Calculated properties

theta-MnN (space group I4/mmm), uniaxial [110] strain of +1.5% | HSE06 | theoretical electronic band gap 0.0 eV
Sr3SSe2 (space group P-3m1) | M06-HF | theoretical electronic band gap 7.7 eV
ordered Mg0.5Zn0.5O (space group I41/amd), at 5 GPa | PBEsol | theoretical electronic band gap 2.1 eV [experiment: Mg0.5Zn0.5O (alloy, P63mc): band gap 4.5 eV (film)]
YZnNiSn2 (space group I-4m2), in the unit cell of YZnNiGe2 | HSE06 | theoretical electronic band gap 0.0 eV
NaF (space group I4/mmm) | r2SCAN+rVV10 | theoretical electronic band gap 5.9 eV [experiment: NaF (Fm-3m): band gap 11.5 eV (approximate value)]
Cs2AuI (space group R-3m) | PBEsol | theoretical electronic band gap 3.0 eV
Sr3AsBr3 (space group Pm-3m) | LDA | theoretical electronic band gap 1.4 eV
3R-MoSe2 | vdW-DF2 | theoretical electronic band gap 0.7 eV [experiment: MoSe2 (3-layer polytype, R3m): optical gap 1.4 eV (nanostructure, 2 layers, 4 K, photoluminescence)]
AgScIrPt (space group F-43m) | r2SCAN+rVV10 | theoretical electronic band gap 0.0 eV
Sr3Bi2 (space group P-3m1) | HSE06 | theoretical electronic band gap 0.6 eV
Cu2CrS4 (space group I-42m), at 4 GPa | rev-vdW-DF2+U | theoretical electronic band gap 0.6 eV
BaC2N2Se2 (space group C2/c) | evGW0@r2SCAN | theoretical electronic band gap 6.2 eV
CdNiC2O6 (space group R-3) | HSE06 | theoretical electronic band gap 5.1 eV
Fe2Co3Sn (space group P-3m1), in the unit cell of Fe2Co3Ge | PBEsol | theoretical electronic band gap 0.0 eV
ScPdAg (space group I4mm), in the unit cell of ScAuAg | HISS | theoretical electronic band gap 0.0 eV
Fr2NaGaCl5F (space group I4mm), shear strain of +1.8% between the [110] and [001] directions | DD-r2SCANH | theoretical electronic band gap 6.4 eV
ScBiS3 (space group P21/m) | HSE06 | theoretical electronic band gap 1.9 eV
TiIrRhAl6 (space group P4mm) | HSE06 | theoretical electronic band gap 0.0 eV
CaCuF4 (space group P21/c) | HSE06 | theoretical electronic band gap 5.2 eV
RbAuS2 (space group P4/mbm) | HSE06 | theoretical electronic band gap 2.2 eV
Ba3Mg2Cu2As4 (space group P-3m1) | HISS | theoretical electronic band gap 1.1 eV
Na3Ag3Sb2 (space group R-3m) | RS-DDH+SOC | theoretical electronic band gap 0.6 eV
ZrTiCSe (space group P-6m2) | LAK | theoretical electronic band gap 0.0 eV
BeZnPb2P2As2 (space group P1) | HSE06 | theoretical electronic band gap 0.5 eV